Task: estimate the r2SCAN meta-GGA result for Au substituting for Cu (next to 3 In and 6 Y) in YCuIn [P31m] (1 in 9) (remark: doubtful: the k-mesh, or the interpolation on it, may be too coarse).
Answer: a-axis length 7.542 Å and unit-cell edge length c 3.859 Å

Q: What does r2SCAN meta-GGA give for Lu3Ru2Ge3 [Cmcm]?
A: The a-axis length is 4.200 Å, the unit cell dimension b is 10.58 Å, the unit-cell edge length c is 13.64 Å, the volumetric mass density is 10.36 g/cm³, the average nearest-neighbor distance ⟨d_NN⟩ is 2.632 Å and the min. internuclear distance is 2.413 Å.
As measured, it has a = 4.205, b = 10.561, c = 13.639 Å (single crystal, single-crystal X-ray diffraction, on the paper's own axes).